DFT results

When SiWO5 (I4mm, tetragonal) (at 1.5 gigapascals) is calculated with HSE06@PBE, the theoretical smallest valence-to-conduction band gap at the same k-point is 3.501 eV.
We ran optB88-vdW on a two-dimensional crystal of Ga6TeSe2S3 (uniaxially strained by -0.8% along a shortest lattice vector) (remark: doubtful) and found that its electron affinity (EA) is 4.0 eV.
When rock-salt RbI (Fm-3m) (at 1 GPa) is calculated with SevenNet-l3i5 (machine-learned potential), the mean atomic volume is 48 Å3/atom. Experiment gives RbI (Fm-3m) at ambient pressure a volume of 49.21 Å³/atom (diffraction).
We ran MS2 on BiCuOTe (P4/nmm, tetragonal) ((001)-plane biaxial strain: -0.5%) (remark: doubtful) and found that its N(E) within ~0.2 eV of EF is 0.077 states/eV per atom.
When NdKTe2 (R-3m, rhombohedral) is calculated with SevenNet-l3i5 (machine-learned potential), the mean atomic volume is 38 Å3/atom. When NdKTe2 (R-3m) is measured, the volume is 36.97 Å³/atom (diffraction).
We ran DFT-PBEsol on SrSnO3 (Pm-3m) (at 20 GPa) and found that its cell length a is 3.930 Å, its theoretical density is 6.958 g/cm3, its mean nearest-neighbour (NN) spacing is 2.128 Å and its average Sn-site bond length (6 nearest neighbors) is 1.965 Å. As measured, SrSnO3 (orthorhombic, Pnma) at ambient pressure has a density of 6.56 g/cm³ (powder, X-ray density).
We ran PET-OMat-S (machine-learned potential) on TiMoCoAl (Pmmm) (+3% biaxial strain in the (010) plane) and found that its minimum optical phonon frequency ω_min at the Γ point (imaginary modes negative) is 108.4 1/cm.
When Al3InN4 (P3m1, trigonal) ((0001)-plane biaxial strain: -1%) is calculated with DFT-PBEsol (remark: without LO-TO splitting), the highest optical phonon frequency at Γ is 818 1/cm.
We ran DFT-PBEsol on Ni2CoMn (Pmmm, orthorhombic) (-1.2% [100] uniaxial strain) and found that its cell length a is 2.432 Å, its unit-cell parameter b is 3.529 Å, its unit cell dimension c is 4.934 Å, its theoretical density is 9.070 g/cm3, its mean nearest-neighbour (NN) spacing is 2.424 Å and its smallest first-neighbour distance of cobalt is 2.432 Å.
We ran MACE-MPA-0+D3(BJ) (machine-learned potential) on VTiHf2O8 (Cm, monoclinic) and found that its shear modulus (VRH average) is 41.58 GPa, its Hill Young's modulus EH is 113.2 GPa, its Poisson's ratio νH in the Hill approximation is 0.361, its vL (polycrystal) is 5.625 km/s, its transverse elastic wave velocity in the polycrystal is 2.623 km/s and its Debye temperature derived from elastic moduli is 370.5 K.
When AlB2-type Al2Th is calculated with LDA+SOC, the formation energy from the elements is -0.4 eV/atom. In the lab, it shows a formation enthalpy of -140 kJ/mol (298 K, direct synthesis calorimetry).
When W3Mo5N8 (Cm) (-2% biaxial strain in the (001) plane) is calculated with DFT-PBEsol, the distance from W to its farthest first-shell neighbor is 2.181 Å and the strain along the (001) plane normal is 1.230 %.
We ran DFT-PBE on zinc-blende SiGe (F-43m) (-1.2% biaxial strain in the (110) plane) (remark: without LO-TO splitting) and found that its highest optical phonon frequency at Γ is 412 1/cm. Experimentally, Si0.5Ge0.5 (diamond-type random alloy, Fd-3m) has a highest zone-centre phonon of 490 cm⁻¹ (film, 300 K, Raman scattering).
We ran PBE+D3(BJ) on Ti3S2Se4 (P3m1, trigonal) and found that its mean atomic volume is 20 Å3/atom.
We ran WC on a two-dimensional crystal of SnGeO2 and found that its ionization potential is 5.4 eV.
We ran DFT-PBE on Ni5Pt (Pmmm, orthorhombic) (-2% [001] uniaxial strain) and found that its magnetic moment is 0.6 μB/atom.
When Bi6SrBa (P4/mmm, tetragonal) is calculated with PET-OMAD-S (machine-learned potential), the shear modulus (VRH average) is 19.00 GPa, the Hill Young's modulus EH is 50.08 GPa, the elastic modulus C11 is 63.29 GPa, the elastic modulus C12 is 37.96 GPa, the elastic modulus C13 is 36.99 GPa and the elastic modulus C33 is 62.09 GPa.
We ran HSE06@PBE on ZnMgO2 (P3m1, trigonal) (P3m1-type order, 12% pairs of dissimilar atoms) and found that its theoretical energy band gap is 2.9 eV. As measured, ZnMgO2 (alloy, P63mc) has a band gap of 4.5 eV (film).
When TiFe2PbO6 (R3, rhombohedral) is calculated with PBE+U (remark: doubtful), the electron effective mass is 7.09 mₑ.
We ran SevenNet-0 (machine-learned potential) on orthorhombic strontium fluoride and found that its mean atomic volume is 15 Å3/atom. Experimentally, SrF2 (Fm-3m) has a volume of 15.54 Å³/atom (diffraction).
When 2H delafossite copper indium oxide is calculated with PET-OMAD-S (machine-learned potential), the mean atomic volume is 14 Å3/atom. Experimentally, CuInO2 (R-3m) has a volume of 13.60 Å³/atom (diffraction).
We ran DFT-r2SCAN on CuAgLa (P-6m2, hexagonal) (remark: doubtful: it includes the strain energy of another functional's geometry) and found that its formation energy from the elements is -0.2 eV/atom.
When ZnCd2S2Se (Imm2, orthorhombic) is calculated with PET-OMAD-S (machine-learned potential), the formation energy from the elements is -0.6 eV/atom.
We ran PW91 on TaAs2 (tantalum diarsenide) (C2/m, monoclinic) (+1.6% biaxial strain parallel to (010), zero out-of-plane strain) and found that its energy difference ΔE with respect to the unstrained lattice is 9.896 meV per atom and its average in-plane stress (tensile positive) is 5.180 GPa.
When AlInO3 (R3c, rhombohedral) ((11-20)-plane biaxial strain: +1%) is calculated with HSE06@PBE, the theoretical energy band gap is 4.0 eV.
We ran Stillinger-Weber (force field) on zinc-blende cadmium sulfide (+1.5% [111] uniaxial strain) (remark: without LO-TO splitting) and found that its highest optical phonon frequency at Γ is 380 1/cm. Measurements on CdS (F-43m) find a highest zone-centre phonon of 246 cm⁻¹ (film, 4.1 nm, 100 K, in situ resonant Raman).
When GaFe2InO5 (C2/c, monoclinic) is calculated with PBE+U, the mean atomic volume is 13 Å3/atom.
When CaBe2Ge2-type Pt2SrAs2 ((100)-plane biaxial strain: -1.6%) is calculated with DFT-PBEsol, the theoretical energy band gap is 0.0 eV. In experiments on unstrained Pt2SrAs2 (CaBe2Ge2 type, P4/nmm), the band gap is 0 eV (a metal, no gap).
We ran DFT-PBEsol on FeRb3F6 (I4/mmm, tetragonal) and found that its largest single-site spin moment (m_max) is 4.149 μ_B.
We ran DFT-HSE06 on Pb2ZrTiO6 (PZT 50/50) (P4mm, tetragonal) ((001)-plane biaxial strain: -1.2%) and found that its theoretical smallest valence-to-conduction band gap at the same k-point is 3.639 eV.
We ran DFT-PBEsol on Ga3NO3 (P63/m, hexagonal) ((10-10)-plane biaxial strain: -2.4%) and found that its energy difference ΔE with respect to the unstrained lattice is 10.22 meV per atom and its average in-plane stress (tensile positive) is -5.078 GPa.
We ran DFT-PBEsol on chalcopyrite copper gallium sulfide (I-42d, tetragonal) and found that its theoretical smallest valence-to-conduction band gap at the same k-point is 0.584 eV. As measured, CuGaS2 (I-42d) has a band gap of 2.5 eV (10 K, free-exciton photoluminescence).